DFT results

formula, symmetry, case, method, remark, result, lab value
LiGe₂N₃, "Cmc2₁, No. 36", -, r²SCAN, -, computed band gap 3.5 eV, band gap = 4.16 eV
LiNi₁₆Si₂₄Te₈, "P-3m1, No. 164", "(10-10) face, slab: large", RPBE, relaxed again to a volume 8% larger than its try's, adsorption energy of H by RPBE -0.34 eV, -
NaLaTi₂O₆ (sodium lanthanum titanate), "Cmmm, No. 65", -, r²SCAN, -, electronic permittivity by r2SCAN 5.68, -
La₂₄MnPdCu₂₂Bi₃₂, "I-4, No. 82", -, r2SCAN+rVV10, -, density 9.48 g/cm³; cohesive energy 4.30 eV/atom, -
KY₂ThSb₂Te₂, "R-3m, No. 166", -, r2SCAN+rVV10, -, density 6.00 g/cm³; energy above competing phases 13 meV/atom; cohesive energy 4.77 eV/atom; states at Fermi level 0.23 per eV per atom, -
ZrTa₂AgN, "P4/nmm, No. 129", NSP calculation, r²SCAN, -, formation energy -0.6 eV/atom, -
ordered Ge₀.₁Si₀.₉, "I-4, No. 82", -, r²SCAN, -, density 2.66 g/cm³; energy above competing phases 3 meV/atom; cohesive energy 4.59 eV/atom, -
Rb₂TeO₄ (rubidium tellurate), "C2/m, No. 12", -, HSE, -, volume 22 Å³/atom, -
CaCu₄O₅, "Pmmn, No. 59", -, r2SCAN+U+rVV10, -, shear modulus 44 GPa; Young's modulus 114 GPa, -
CaPa₂CO₄, "R-3m, No. 166", -, r²SCAN, -, density 8.32 g/cm³; energy above competing phases 134 meV/atom; cohesive energy 7.16 eV/atom, -
geikielite (magnesium metatitanate), "R-3, No. 148", -, DD-RSH-CAM, -, computed excess of the least direct gap over the band gap by DD-RSH-CAM 0.02 eV, -
Cd4ZnBe3S8, P-4, (110) surface, r2SCAN+rVV10, -, surface energy 0.7 J/m2, -
Heusler Ni₂TiGa, -, "(211) face, NSP calculation", r²SCAN, -, work function 4.1 eV, -
Zn3In2GaAs3Te3, Pmm2, -, HSE, -, computed band gap 1.2 eV, -
Na₃Ba₂Th₃F₁₈, "Im-3m, No. 229", -, r²SCAN, -, volume 15 Å³/atom, -
BaCuSi₂O₆ (Chinese purple), "Pc, No. 7", -, HSE, -, computed least direct gap 4.26 eV; density 4.20 g/cm³, -
CmZn15GaGe15As24P8, P1, -, r²SCAN, -, density 5.21 g/cm³; cohesive energy 3.11 eV/atom, -
Hf₅Sn₃, "P6₃/mcm, No. 193", (10-11) face, r²SCAN, -, work function 3.8 eV, -
LiY₄ZnSi₂, "I4/mcm, No. 140", -, r²SCAN, -, volume 24 Å³/atom, -
BaSrAlTaO6, F-43m, -, "an optimally tuned hybrid (PBE-based, with a spin-orbit correction)", -, "computed excess of the least direct gap over the band gap, by the optimally tuned hybrid 0.00 eV", -
BaPt₄Si₂, "P4/mmm, No. 123", -, r²SCAN, -, net magnetic moment 0.0 μB/atom, -
Y₄Bi₄AuRhSn₆O₂₈, "P1, No. 1", -, r2SCANh, -, computed band gap 1.2 eV, -
BaLaScO₄, "Pnma, No. 62", -, HSE, -, net magnetic moment 0.0 μB/atom, -
SrZnO₂ (strontium zincate), "Pnma, No. 62", (101) face, the study of adsorption in HSE06+D4 (starting from r2SCAN's structures), -, adsorption energy of H by HSE06+D4 0.37 eV, -
Ti6O2N, P-31m, -, r²SCAN, -, bulk modulus 204 GPa, -
Ba₄LaS₅, "I4/m, No. 87", -, r2SCAN+rVV10, -, net magnetic moment 0.0 μB/atom, -
Nb₃V₇O₂₀, "Cm, No. 8", -, r²SCAN, -, density 5.04 g/cm³; cohesive energy 6.38 eV/atom; states at Fermi level 0.08 per eV per atom, -
Cu₁₅In₈GaAl₈S₃₂, "P-4, No. 81", -, r2SCANh, -, volume 20 Å³/atom, -
Sr2CaF6, P-3m1, (0001) surface, r2SCAN+rVV10, -, ionization energy 8.2 eV, -
Ba₃PtO₄, "Pmm2, No. 25", -, HSE, -, computed least direct gap 1.58 eV; computed band gap with spin-orbit coupling 1.47 eV, -
Li₂CaMg₄Al₂N₆, "P-1, No. 2", (001) face, r²SCAN, -, ionization energy 3.5 eV, -
LaPt₄Hg, "Cmmm, No. 65", -, r²SCAN, -, bulk modulus 156 GPa, -